Computed values

According to PET-OMAD-S (machine-learned potential), Pt2Mo-type Ni₂V (ε = +2% along [100], all other strain components zero) has a lowest optical phonon at the zone centre (negative if imaginary) of 179.3 cm⁻¹.
According to HSE06@PBE, ordered Ga₀.₂₅Al₀.₇₅P₀.₅As₀.₅ (No. 6) has a calculated smallest direct gap of 2.048 eV.
At the PBE level, V6Mo6Fe (R-3m) shows a lattice constant a of 4.923 Å and a lattice constant c of 26.77 Å.
According to PBE, Ta₃HfC₂As₂ (No. 156) has a volume of 15 Å³ per atom.
At the r2SCAN+rVV10 level, InBAsSb (No. 160) (remark: doubtful: it includes the strain energy of another functional's geometry) shows a formation energy of 0.1 eV per atom.
At the HSE06 level, Cs2TlNiF6 (Fm-3m) shows a net magnetic moment of 0.1 μB per atom.
According to LDA, ordered Sr₀.₅Ca₀.₅NbO₃ (No. 123) (remark: doubtful: it includes the strain energy of another functional's geometry) has a formation energy of -3.2 eV per atom.
Measurements on BaTiO3 (Pm-3m) at ambient pressure find a volume of 13.14 Å³/atom (298 K, diffraction). At the PET-OMat-S (machine-learned potential) level, cubic perovskite BTO (under 1.5 GPa pressure) shows a volume of 13 Å³ per atom.
At the B3LYP level, ordered AlAs₀.₅Sb₀.₅ (No. 115) shows a calculated band gap of 1.9 eV.
According to PBE, ZrGe₃Si₂N₈ (No. 6) has a calculated band gap of 2.2 eV.
According to LAK, Al₅InAs₂Sb₄ (No. 156) has a mean electron effective mass of 0.14 electron masses.
At the PBEsol level, ordered W₀.₇₅Mo₀.₂₅Si₂ (No. 12) shows a density of states within about 0.4 eV of the Fermi level of 0.127 states/eV per atom.
According to rigid-ion Morse (force field), ZnCu₂SiO₄ (No. 164) (remark: without LO-TO splitting) has a highest zone-center phonon frequency of 1098 cm⁻¹.
According to PBE, Ti₃YLa₂O₉ (No. 164) (under 2 GPa pressure) has a volume of 12 Å³ per atom.
According to PBEsol, Pd₂Ge (No. 194) has a density of states within about 0.2 eV of the Fermi level of 0.535 states/eV per atom.
At the WC level, CoNi₃Fe₃Mn (No. 25) (under 9 GPa pressure) shows a density of states within about 0.4 eV of the Fermi level of 1.183 states/eV per atom, a spin polarisation near the Fermi level of -26.69 % and a largest spin moment on one atom of 2.727 μB.